Computed values

CsRb2Ta(O2)4 (I-42m, #121); DFT (r2SCAN); low-frequency dielectric constant: 9.5
Cs4ZnGe3Cl12 (R3m); r2SCAN+rVV10; low-frequency dielectric constant: 11.5
β-Na3SbS4; DFT (r2SCAN); low-frequency dielectric constant: 14.6
TaO2(ClO2) (P21, #4); r2SCAN+rVV10; low-frequency dielectric constant: 16.6
Ba2ScSbO6 (Fm-3m, #225); r2SCAN+rVV10; low-frequency dielectric constant: 19.2; vs experiment: Ba2ScSbO6 (tetragonal): static permittivity = 24.3 (at 1 MHz)
Sc2ZrO5 (P-1, #2); DFT (LDA); low-frequency dielectric constant: 20.0
Cs2UO4 (I4/mmm); DFT (r2SCAN); low-frequency dielectric constant: 11.9
AgI (P63/mmc, #194); r2SCAN+rVV10; low-frequency dielectric constant: 16.0; vs experiment: AgI (zinc blende, F-43m): static permittivity = 7
Tl2I3Br (C2/m); r2SCAN+rVV10; low-frequency dielectric constant: 34.1
Na2PdTe2 (Cmc21, #36); DFT (r2SCAN); low-frequency dielectric constant: 15.2
Na2AgBiBr6 (R3, #146); r2SCAN+rVV10; low-frequency dielectric constant: 10.4
RbBiTi2O6 (Amm2); DFT (r2SCAN); low-frequency dielectric constant: 20.0
K2Ga3Se4 (P-6m2, #187); r2SCAN+rVV10; low-frequency dielectric constant: 9.0
ilmenite-type MgGeO3 (R-3, #148); DFT (r2SCAN); low-frequency dielectric constant: 10.2; vs experiment: MgGeO3 (Pbca): static permittivity = 6.8 (polycrystal, microwave dielectric measurement)
Sr(SeCN)2 (C2/c, #15); r2SCAN+rVV10; low-frequency dielectric constant: 7.0
6R-PbI2 (R-3m, #166); r2SCAN+rVV10; low-frequency dielectric constant: 15.8; vs experiment: PbI2 (P-3m1): static permittivity = 20.8
ZnPt(CN)4 (I-4m2); DFT (r2SCAN); low-frequency dielectric constant: 3.9
InGaN2 (Pna21); DFT (r2SCAN); low-frequency dielectric constant: 11.7
YBi2O4Cl (P4/mmm, #123); r2SCAN+rVV10; low-frequency dielectric constant: 22.2
LiBeBr3 (C2/c, #15); r2SCAN+rVV10; low-frequency dielectric constant: 8.0
Lu2O2Te (I4/mmm, #139); DFT (r2SCAN); low-frequency dielectric constant: 26.9
PdRuAs2S2 (P21, #4); r2SCAN+rVV10; low-frequency dielectric constant: 31.6
GaOBr (Pmmn, #59); r2SCAN+rVV10; low-frequency dielectric constant: 11.2
NaLi3(SO4)2 (P21); DFT (r2SCAN); low-frequency dielectric constant: 4.9
ScTaO4 (I41md, #109); DFT (r2SCAN); low-frequency dielectric constant: 39.1
Zn(IO3)2 (P21, #4); DFT (r2SCAN); low-frequency dielectric constant: 8.3
Cs2Ag2ZrTe4 (C222, #21); DFT (r2SCAN); low-frequency dielectric constant: 8.5
BaAg2S2 (P-3m1, #164); DFT (r2SCAN); low-frequency dielectric constant: 15.0
LiScSe2 (R-3m, #166); r2SCAN+rVV10; low-frequency dielectric constant: 19.5
Li2GeO3 (P61, #169); DFT (r2SCAN); low-frequency dielectric constant: 6.7; vs experiment: Li2GeO3 (Cmc21): static permittivity = 9.5 (single crystal, SAW substrate)
K2HgSe2 (Pbam, #55); r2SCAN+rVV10; low-frequency dielectric constant: 7.4
CdSb2Se4 (R-3m); r2SCAN+rVV10; low-frequency dielectric constant: 73.1